First-principles data

formula  symmetry  case  theory  result  experiment
orthorhombic Eu2LiGe3  Pnnm  -  r2SCAN  mean Bader effective charge QB of Li 0.85 e; mean Bader effective charge QB of Eu 1.29 e; mean Bader effective charge QB of Ge -1.14 e  -
cubic PtTl2Cl6  Fm-3m  -  r2SCAN+rVV10  energy separation ΔE to the next valence band 0.00 eV  -
tetragonal ZnAuSr6  I4/mmm  -  r2SCAN  G-modulus 11.5 GPa; Young's modulus 28.8 GPa; Poisson ratio (ν) 0.25; theoretical density 3.99 g cm⁻³; bulk modulus 19.2 GPa; universal anisotropy 0.47  -
orthorhombic Ru2SrGeN  Cmcm  -  r2SCAN  mean atoms-in-molecules (AIM) basin volume for Sr 16.3 Å³; mean atoms-in-molecules (AIM) basin volume for Ru 18.0 Å³; mean atoms-in-molecules (AIM) basin volume for Ge 16.5 Å³; mean atoms-in-molecules (AIM) basin volume for N 12.5 Å³  -
orthorhombic PaAuCsTe3  Cmcm  -  r2SCAN+rVV10  V/N 35.5 A^3/atom  -
monoclinic C2H3CuN4S  P2_1/c  -  HSE06  calculated energy gap 3.62 eV  -
orthorhombic VMgLiO4  Cmcm  -  r2SCAN  energy separation ΔE to the next valence band 0.06 eV  -
monoclinic MnB2S4O16  P2_1/c  -  r2SCAN+U  elastic stiffness C44 22.8 GPa; elastic stiffness C55 46.5 GPa; elastic stiffness C66 25.6 GPa; elastic stiffness C15 35.3 GPa; elastic stiffness C25 19.6 GPa; elastic stiffness C35 16.8 GPa  -
orthorhombic C10H4F2O2S  Pnma  -  r2SCAN+rVV10  E_above_hull 377 meV atom⁻¹; cohesive energy per atom 5.37 eV atom⁻¹; theoretical density 1.81 g cm⁻³  -
LiAg3HfS4  P-43m  -  r2SCAN  shortest Hf–S bond length 2.44 angstrom; shortest Ag–S bond length 2.55 angstrom; shortest Li–S bond length 2.77 angstrom  -
orthorhombic MgBaF4  Cmc2_1  -  HSE06  calculated energy gap 9.31 eV  optical gap 9.5 eV (absorption onset from transmission and excitation spectra)
tetragonal Al6MnTi  P4/mmm  -  r2SCAN  elastic stiffness C11 207 GPa; elastic stiffness C12 71.3 GPa; elastic stiffness C13 46.3 GPa; elastic stiffness C33 236 GPa; elastic stiffness C44 104 GPa; elastic stiffness C66 120 GPa  -
rhombohedral NpCaCl6  R-3  -  r2SCAN+rVV10  shortest Np–Cl bond length 2.61 angstrom; shortest Ca–Cl bond length 2.73 angstrom  -
CaAl4Te7  Pmn21  -  r2SCAN+rVV10  pressure derivative of the band gap -212 meV/GPa; calculated band gap volume deformation potential 4.01 eV; calculated rate of change of the minimum vertical gap with the natural logarithm of volume 3.89 eV; bulk modulus 19.0 GPa  -
monoclinic Cr4OF11  C2  -  r2SCAN+U  electron effective mass for density of states calculations 9.6 m_0; effective density of states for electrons at T = 300 K 7.4e+20 per cm³; E(next same-spin CB) − E(lowest CB) 1.34 eV; E_CBM(opposite spin) − E_CBM 2.28 eV; effective hole mass for density of states calculations 20 m_0; valence-band effective DOS at 300 K 2.2e+21 per cm³  -
Hf7As2P2  Imm2  -  r2SCAN  V/N 18.7 A^3/atom  -
C5H15NO7P2  P-1  -  r2SCAN+rVV10  electron effective mass for density of states calculations 1.2 m_0; effective density of states for electrons at T = 300 K 3.4e+19 per cm³; energy of the next conduction band above the lowest one 0.42 eV; effective hole mass 13 m_0; effective hole mass for density of states calculations 12 m_0; valence-band effective DOS at 300 K 1.1e+21 per cm³  -
monoclinic Mn4(C2O4)(PO4)2·2H2O  P2_1/c  -  r2SCAN+U+rVV10  electron effective mass for density of states calculations 22 m_0; effective density of states for electrons at T = 300 K 2.5e+21 per cm³; E(next same-spin CB) − E(lowest CB) 0.00 eV; effective hole mass 3.0 m_0; effective hole mass for density of states calculations 9.2 m_0; valence-band effective DOS at 300 K 7e+20 per cm³  -
triclinic V2NpLi3Se6  P-1  Mössbauer signal from 237Np nuclei  r2SCAN  Np isomer shift relative to NpAl2 2 mm/s  -
orthorhombic Ga2PtMgCa  Imm2  -  r2SCAN  DOS at the Fermi level (SOC included) 0.51 per eV per atom  -
trigonal SnGeSiO6  P312  -  r2SCAN shifted to the HSE06 gap  real part of the refractive index at 589 nm with the electric field perpendicular to c 1.92; RI at 589 nm (along c) 1.89  -
triclinic C9H9BrCuN5  P-1  -  r2SCAN+rVV10  V/N 10.5 A^3/atom  -
orthorhombic Tl3Ba  Cmcm  -  r2SCAN  partial DOS of Ba 5d states at EF per eV and Ba atom 0.58; partial DOS of Tl 6s states at EF per eV and Tl atom 0.062; partial DOS of Tl 6p states at EF per eV and Tl atom 0.44  -
Ce2MnScS6  R3  -  r2SCAN  site-resolved magnetic moment (Mn) 4.28 μB; site-resolved magnetic moment (Sc) 0.05 μB  -
tetragonal TaInMnO6  P4_2nm  -  r2SCAN+U  mean atoms-in-molecules (AIM) basin volume for Mn 6.7 Å³; mean atoms-in-molecules (AIM) basin volume for In 11.2 Å³; mean atoms-in-molecules (AIM) basin volume for Ta 9.1 Å³; mean atoms-in-molecules (AIM) basin volume for O 12.3 Å³  -
hexagonal CmF3  P6_3/mmc  -  r2SCAN  V/N 12.9 A^3/atom  -
triclinic KAsBrF3  P-1  -  r2SCAN  electron effective mass for density of states calculations 2.5 m_0; effective density of states for electrons at T = 300 K 1e+20 per cm³; energy of the next conduction band above the lowest one 0.09 eV; effective hole mass 6.3 m_0; effective hole mass for density of states calculations 8.1 m_0; valence-band effective DOS at 300 K 5.8e+20 per cm³  -
orthorhombic V4P2N  Pbam  -  r2SCAN  mean Bader effective charge QB of V 1.11 e; mean Bader effective charge QB of P -1.35 e; mean Bader effective charge QB of N -1.76 e  -
orthorhombic Ba2NaO  Cmme  -  r2SCAN+rVV10  EFG tensor eigenvalue Vzz for Na -0.14 ×10²¹ V/m²; electric field gradient asymmetry η at the sodium nucleus 0.77; magnitude of e²qQ/h at the Na site 0.363 MHz; highest zero-field quadrupole resonance frequency of the Na nuclei 0.199 MHz; EFG tensor eigenvalue Vzz for Ba 16.4 ×10²¹ V/m²; electric field gradient asymmetry η at the barium nucleus 0.61  -
RbCrUO6  P21/c  -  HSE06  magnitude of the largest Cr magnetic moment within atomic spheres 0.81 μB; magnitude of the largest O magnetic moment within atomic spheres 0.12 μB  -
tetragonal SnNi6As  P4/mmm  -  r2SCAN  reflectance at a wavelength of 450 nm 51 %; reflectance at a wavelength of 550 nm 62 %; reflectance at a wavelength of 633 nm 68 %; reflectance at a wavelength of 650 nm 69 %  -
orthorhombic RuCoSr4O8  Cmmm  -  HSE06  magnitude of the largest Co magnetic moment within atomic spheres 3.05 μB; magnitude of the largest Ru magnetic moment within atomic spheres 1.65 μB; magnitude of the largest O magnetic moment within atomic spheres 0.23 μB  -